First-principles data

GGA-PBEsol run on SnTaSbO6 in C2 (remark: doubtful) finished: relative permittivity εr (electronic contribution, averaged over directions) = 5.854, orientationally averaged refractive index in the long-wavelength limit = 2.420
PBEsol+DMFT run on cubic PbIrNb in F-43m finished: maximum long-time d-shell magnetic moment in the paramagnetic phase = 0.038 μB, max. instantaneous d moment = 1.713 μB
LMBJ run on orthorhombic ordered Si0.5Ge0.5 in Imm2, under 0.5 GPa finished: calculated Eg^dir = 0.880 eV
rVV10 run on trigonal InSiS3 in P-31m, -0.5% equibiaxial strain in (0001) finished: average volume per atom = 22.3 Å3/atom
r²SCAN run on monoclinic BiGa3Se4Te2 in Cm, cell parameters taken from BiSb3Se4Te2 finished: calculated E_gap = 0.29 eV
r²SCAN run on tetragonal LiRh2Zr in P4/mmm, applied [110]–[001] shear of +1.2% (remark: without LO-TO splitting) finished: highest Γ-point phonon frequency = 446 1/cm
r²SCAN run on Z phase (CrTaN) (remark: without LO-TO splitting) finished: highest Γ-point phonon frequency = 588 1/cm
vdW-DF3-opt2 run on tetragonal Ba2SH2 in I4/mmm finished: maximum zone-centre vibrational frequency of the computational cell = 920.6 1/cm
HSE06+BSE run on β-Si3N4 in P63/m, -2% uniaxial strain along [0001] finished: binding energy of the first direct exciton = 0.498 eV, n_BSE(589 nm) = 2.088 [experiment: unstrained Si3N4 (β, P63/m): refractive index = 2.02 (single crystal, at 589 nm, in the basal plane, immersion); unstrained Si3N4 (γ (spinel type), Fd-3m): exciton binding energy = 0.6 eV]
GGA-PBEsol run on KPtO6I in P312 finished: average volume per atom = 15.6 Å3/atom
GGA-PBEsol run on Ge2Te5 in C2/m finished: E_form = 0.00 eV per atom
OFR2 run on trigonal HfSiC2 in P3m1 finished: electron band mass = 0.35 m₀
GGA-PBEsol run on MgIrAgAl in F-43m finished: E_form = -0.39 eV per atom
GGA-PBEsol run on hexagonal ordered RhZn2Ge0.5Si0.5 in P-6m2 finished: average volume per atom = 14.6 Å3/atom
r²SCAN run on monoclinic Ca5B3O9F in Cm, under 8 GPa finished: calculated E_gap = 5.25 eV
HSE run on cubic TiTe2 in Fd-3m finished: average volume per atom = 28.0 Å3/atom [experiment: TiTe2 (P-3m1): volume = 26.76 Å³/atom (diffraction)]
HSEsol run on Sc6YInO12 in R-3 finished: electron band mass = 1.10 m₀
r²SCAN run on tetragonal TiCdCu2S4 in I-42m finished: average volume per atom = 20.1 Å3/atom
GGA-PBEsol run on orthorhombic PdLa2Si3 in Pmm2, +1% equibiaxial strain in (001) finished: density of states N(E) averaged over approximately EF ± 0.2 eV = 0.428 states/eV per atom, strain energy per atom = 2.134 meV/atom, average of the two in-plane principal stresses (tension taken as positive) = 1.615 GPa
MACE-MPA-0 (machine-learned potential) run on monoclinic SnPbSSe in P2/m, -0.8% equibiaxial strain in (010) (remark: without LO-TO splitting) finished: highest Γ-point phonon frequency = 197 1/cm
GGA-PBEsol run on Sc2Ti2O7 in C2/m finished: average volume per atom = 13.0 Å3/atom
r2SCAN+rVV10 run on orthorhombic YOI in Pmmn finished: calculated E_gap = 3.42 eV
r2SCAN+D3(BJ) run on trigonal TeS2 in P-3m1, -3% equibiaxial strain in (0001) finished: out-of-plane strain ε⊥ for the (0001) orientation = 2.508 %
GGA-PBEsol run on rhombohedral VTiO3 in R3c (remark: not the ground state; doubtful) finished: maximum zone-centre vibrational frequency of the computational cell = 578.3 1/cm, mixing enthalpy with respect to R-3c V2O3 and R-3c Ti2O3 = 0.532 meV/atom